{"formula": "Al3AsPSb", "sg": "#44", "xc": "BLYP", "mean atomic volume [Å³ per atom]": 25.6}
{"formula": "CrSi", "sg": "#216", "xc": "MACE-MPA-0 (machine-learned potential)", "mean atomic volume [Å³ per atom]": 20.3, "observed": "CrSi (P213): volume = 12.33 Å³/atom (diffraction)"}
{"formula": "AlSb", "sg": "#63", "case": "uniaxially strained by -1.5% along [010]", "xc": "r2SCAN+D3(BJ)+SOC", "mean atomic volume [Å³ per atom]": 23.7, "observed": "unstrained AlSb (F-43m): volume = 28.86 Å³/atom (diffraction)"}
{"formula": "Pb2Au", "sg": "I4/mcm", "xc": "AM05", "mean atomic volume [Å³ per atom]": 25.7, "observed": "volume = 25.13 Å³/atom (diffraction)"}
{"formula": "CN2Zr3", "sg": "#12", "xc": "r2SCAN+D3(BJ)", "mean atomic volume [Å³ per atom]": 12.3}
{"formula": "C5Mo2W3", "sg": "#8", "case": "(100) in-plane biaxial strain of +1.5%", "xc": "DFT (PBEsol)", "mean atomic volume [Å³ per atom]": 10.5}
{"formula": "Ga5AlBi6", "sg": "Cm", "xc": "DFT (PBE)", "mean atomic volume [Å³ per atom]": 33.5}
{"formula": "AlClInP", "sg": "#160", "xc": "PBE+D3(BJ)", "mean atomic volume [Å³ per atom]": 22.8}